Calculated properties

LiAgPb2I6 (R3) was studied in MACE-MPA-0 (machine-learned potential), where its volume per atom equals 39 Å³ per atom.

BaSi (Cmcm) was studied in r2SCAN meta-GGA, where its lowest optical-branch frequency at the BZ center (negative for an imaginary mode) equals 76.17 cm^-1.

HfTiB4 (Pmmm) was studied in mBEEF, where its volume per atom equals 9 Å³ per atom.

Ba2TiMnO6 (Fm-3m) was studied in PBEsol+SOC (remark: not the ground state), where its magnetization M equals 0.3 μB/atom.

Within HSE06 hybrid DFT, CaNa2SiSTe3 (Cm) is found to have a calculated direct gap E_g,dir of 1.857 eV and a hole effective mass (harmonic mean over directions) of 0.523 m_e.

Within vdW-DF2, In2GaTe3 (P-3m1) ((0001) biaxial strain, ε = -2%) (remark: doubtful) is found to have a total energy per atom referenced to zero strain of 4.325 meV/atom.

Within r2SCAN meta-GGA, LaAg2Pt3 (Cmmm) (at the lattice parameters of LaRh2Pt3) is found to have a mean density of states in a window of roughly ±0.2 eV centred on E_F of 0.399 states/eV per atom, a direction-averaged ω_p of 4.861 eV and an orientation-averaged ρλ product of 14.62 10⁻¹⁶ Ω m².

AuAlSe2 (R-3m) was studied in DFT-LDA, where its electron effective mass equals 0.15 m_e.

Cu2SiS2Te (Imm2) (8 GPa) was studied in HSE06 hybrid DFT, where its calculated direct gap E_g,dir equals 1.970 eV.

CrSnO2 (P63/mmc) ((11-20) biaxial strain, ε = +1.5%) was studied in r2SCAN+rVV10, where its mean density of states in a window of roughly ±0.2 eV centred on E_F equals 0.100 states/eV per atom, its electron spin polarization in an energy window around E_F equals 5.12 %, its largest local magnetic moment (spin contribution) equals 2.627 μ_B, its total energy per atom referenced to zero strain equals 5.046 meV/atom and its ⟨σ_∥⟩ (tension positive) equals 4.261 GPa.

MnAg8 (I4/mmm) was studied in GGA-PBEsol (remark: not the ground state), where its lowest optical-branch frequency at the BZ center (negative for an imaginary mode) equals 91.48 cm^-1.

As measured, SnO2 (Pbcn) has a band gap of 3.74 eV (film, optical transmission). Within DSH, α-PbO2-type SnO2 (Pbcn) is found to have a calculated direct gap E_g,dir of 4.326 eV.